{"formula": "O1 Sb2 Sr4", "sg": "I4mm, no. 107", "case": "uniaxially strained by +2% along [001], zero transverse strain", "xc": "r2SCAN", "strain energy per atom [meV atom⁻¹]": 2.037, "uniaxial stress (+ tensile, − compressive) [GPa]": 1.064}
{"formula": "As4 Hf3 Ir4 Zr1", "sg": "P-43m, no. 215", "xc": "PET-OMAD-S (machine-learned potential)", "polycrystalline shear modulus in the Voigt-Reuss-Hill approximation [GPa]": 48.48, "VRH Young's modulus [GPa]": 130.9, "highest Gamma-point phonon wavenumber of the calculated cell [cm^-1]": 232.8, "formation energy referenced to the F-43m phases of ZrIrAs and HfIrAs [meV atom⁻¹]": -1.005, "ν_VRH": 0.350, "speed of sound (longitudinal, polycrystalline) [km s⁻¹]": 4.105}
{"formula": "Ir2 Nb3 V3", "sg": "R32, no. 155", "xc": "PBEsol", "average DOS within approximately ±0.2 eV of the Fermi level [states/eV per atom]": 0.740}
{"formula": "Cs1 Na2 S3 Sb1 Se1", "sg": "Cm, no. 8", "xc": "DD-PBE0", "theoretical band gap Eg [eV]": 4.11}
{"formula": "Ca2 Pd1 Zn3", "sg": "R-3m, no. 166", "xc": "r2SCAN-L", "average DOS within approximately ±0.2 eV of the Fermi level [states/eV per atom]": 0.579}
{"formula": "CuHg2GaTe3S", "sg": "Cm", "xc": "HSE06", "theoretical lowest direct bandgap [eV]": 0.662}
{"formula": "Cs3 F6 Sb1", "sg": "R3, no. 146", "xc": "PBEsol+D3", "remark": "doubtful", "conduction-band effective mass [m_e]": 2.00}
{"formula": "pyrochlore Lu2V2O7", "sg": "Fd-3m", "case": "at 12 GPa", "xc": "PBEsol", "remark": "without LO-TO splitting", "ω_max(Γ) [cm^-1]": 710}
{"formula": "NiAs-type TiS", "xc": "LDA", "volume per atom [Å³/atom]": 14.0, "lab value": "volume = 15.18 Å³/atom (diffraction)"}
{"formula": "Ag1 Cd2 Sc1", "sg": "Fm-3m, no. 225", "case": "(111) plane strained biaxially by -0.8%", "xc": "WC", "average DOS within approximately ±0.2 eV of the Fermi level [states/eV per atom]": 0.446, "mean magnitude of the group velocity on the Fermi surface [10⁵ m/s]": 5.672}
{"formula": "Al2 Cu1 W1", "sg": "P4/mmm, no. 123", "xc": "PET-OMAD-S (machine-learned potential)", "remark": "without LO-TO splitting", "ω_max(Γ) [cm^-1]": 369}
{"formula": "Al2 Cu1 Ir1", "sg": "P6_3mc, no. 186", "xc": "PBEsol", "elastic tensor component C33 [GPa]": 238.1, "elastic tensor component C44 [GPa]": 39.90, "ν_VRH": 0.341, "speed of sound (longitudinal, polycrystalline) [km s⁻¹]": 5.122, "transverse sound velocity vt of the polycrystalline aggregate [km s⁻¹]": 2.516, "Debye temperature ΘD from the average sound velocity [K]": 345.7}